Calculated properties

## AgCuN (space group Cmce)
PET-OMAD-S (machine-learned potential) results
remark: doubtful: it relaxed to a cell whose proportions differ from the given one's by over 8%
bulk modulus B_0: 112 GPa

## Sc2Hf3C4P (space group R3m)
MACE-MPA-0 (machine-learned potential) results
bulk modulus B_0: 182 GPa

## Ta2TiIrO8 (space group Imm2)
PET-OMat-S (machine-learned potential) results
bulk modulus B_0: 223 GPa

## YScGaN3 (space group P3m1)
DFT-PBE results
bulk modulus B_0: 179 GPa

## antimony sulfide (Sb2S3) (space group R-3m)
PET-OMAD-S+D3(BJ) (machine-learned potential) results
bulk modulus B_0: 47 GPa
lab value: Sb2S3 (Pnma): bulk modulus 27.2 GPa (300 K, synchrotron powder XRD)

## InGa5As6 (space group P3m1)
GFN1-xTB (tight binding) results
bulk modulus B_0: 59 GPa

## ZrCuGa2 (space group P4/nmm)
PET-MAD-S 1.6 (machine-learned potential) results
bulk modulus B_0: 101 GPa

## PtNi2CoAl2 (space group P4mm)
PET-OMat-S (machine-learned potential) results
bulk modulus B_0: 172 GPa

## MoWN2 (space group Pmm2)
PET-OMat-S (machine-learned potential) results
bulk modulus B_0: 353 GPa

## zirconium(IV) nitride (Zr3N4) (space group I-43d)
DFT-PBEsol results
bulk modulus B_0: 113 GPa
lab value: Zr3N4 (cubic (c-Zr3N4), I-43d): bulk modulus 219 GPa

## Ga3PSb2 (space group Imm2), on the lattice of Ga3PAs2
PET-MAD-S 1.6 (machine-learned potential) results
bulk modulus B_0: 117 GPa

## In5GaPAs5 (space group P3m1)
MACE-MPA-0 (machine-learned potential) results
bulk modulus B_0: 54 GPa

## Al2AsBi (space group P3m1), on the lattice of Al2AsSb
DFT-PBE results
bulk modulus B_0: 60 GPa

## Cd4HgSe5 (space group I-4m2)
PET-MAD-S 1.6 (machine-learned potential) results
bulk modulus B_0: 48 GPa

## HgMg2SeTe2 (space group I-4m2), on the lattice of HgCd2SeTe2
DFT-PBE results
bulk modulus B_0: 29 GPa

## strontium copper tellurate (Sr2CuTeO6) (space group I4/m)
DFT-PBEsol results
bulk modulus B_0: 126 GPa